DFT results

ZrSiO₄ in Cmmm, #65 by GW (G₀W₀@LDA) → computed direct band gap 3.449 eV
CdPbS₂ in R-3m, #166, constrained to the PbCdSe₂ lattice by HSE → computed direct band gap 1.659 eV
AlGa₇N₈ in P-4m2, #115 by WC → computed direct band gap 1.857 eV
Bi₂O₂Se in I4/mmm, #139, uniaxial strain ∥ [001]: -1.5% by r2SCAN+D4 → computed direct band gap 1.641 eV
zinc-blende ZnS in F-43m, #216 by HSE06@PBE → computed direct band gap 3.412 eV [expt.: band gap 3.68 eV (cubic, 298 K)]
LiOH in P4/nmm, #129 by r2SCAN+D3(BJ) → computed direct band gap 5.082 eV
In₂RbCsBrCl₅ in Imm2, #44 by r²SCAN → computed direct band gap 1.933 eV
tetragonal TiBaO₃ in P4mm, #99 by PBE0 → computed direct band gap 4.447 eV [expt.: smallest direct gap 3.05 eV (298 K, optical absorption)]
β-Si₃N₄, uniaxial strain ∥ [0001]: +2.4% by SCAN → computed direct band gap 4.695 eV [expt.: unstrained Si3N4 (cubic spinel, Fd-3m): band gap 4.8 eV (powder, soft X-ray absorption and emission spectroscopy)]
ZrHfGe₂O₈ in I-4, #82, (001) plane strained biaxially by +2%, remaining dimensions unchanged by HSE06@PBE → computed direct band gap 5.639 eV
ZrO2 in Pca21 by GGA-PBEsol → computed direct band gap 3.953 eV [expt.: ZrO2 (monoclinic, P21/c): smallest direct gap 5.3 eV (electron energy loss spectroscopy)]
TiGeO4 in F-43m, at 4.5 GPa by B3PW91 → computed direct band gap 6.762 eV